First-principles data

Calculations on Sc(Zr) in AlTiZr2 (#225) (substituted fraction x = 1/16) with DFT-r2SCAN yield an a-axis lattice constant of 6.859 Å, an average bond length at the dopant site (8 nearest neighbors) of 2.987 Å and a change in average atomic volume of 0.073 %.
Calculations on Heusler InAu2Zr with DFT-r2SCAN yield an a-axis lattice constant of 6.769 Å. As measured, InAu2Zr (Fm-3m) has a = 6.73 Å (diffraction).
With DFT-PBEsol, we obtain for Rh(Nb) in NbTe4 (#15) (substituted fraction x = 1/8) an a-axis lattice constant of 9.173 Å, a unit-cell parameter b of 9.165 Å, a lattice parameter c of 6.866 Å, an average bond length at the dopant site (8 nearest neighbors) of 2.909 Å and a change in average atomic volume of 0.209 %.
Calculations on Al3RuNb2 (#194) with DFT-r2SCAN yield an a-axis lattice constant of 5.177 Å, a lattice parameter c of 7.988 Å, a crystallographic density Dx of 6.588 g/cm3, an avg. NN distance rNN of 2.621 Å and a closest atom–atom distance of 2.505 Å.
Calculations on In substituting for Sn in Zr5Pb3Sn (P63/mcm) (1 in 4) with DFT-r2SCAN yield an a-axis lattice constant of 8.922 Å, a lattice parameter c of 6.021 Å, an average bond length at the dopant site (8 nearest neighbors) of 2.931 Å and a change in average atomic volume of -0.118 %.
Calculations on Nb(Cr) in AuCrSe4 (#10) (substituted fraction x = 1/4) with DFT-r2SCAN yield an a-axis lattice constant of 5.164 Å, a unit-cell parameter b of 3.713 Å, a lattice parameter c of 7.255 Å, an average bond length at the dopant site (6 nearest neighbors) of 2.634 Å and a change in average atomic volume of 2.193 %.
Calculations on Cl substituting for S (next to 1 In, 1 Mg and 2 Sc) in MgScInS4 (Imma) (1 in 16) with DFT-r2SCAN yield an a-axis lattice constant of 7.584 Å, a unit-cell parameter b of 7.565 Å, a lattice parameter c of 10.77 Å, an average bond length at the dopant site (4 nearest neighbors) of 2.765 Å and a change in average atomic volume of 1.018 %.
Calculations on Zn(Mn) in MnYGe (#62) (substituted fraction x = 1/8) with DFT-PBEsol yield an a-axis lattice constant of 6.940 Å, a unit-cell parameter b of 4.079 Å, a lattice parameter c of 7.857 Å, an average bond length at the dopant site (4 nearest neighbors) of 2.648 Å and a change in average atomic volume of 0.403 %.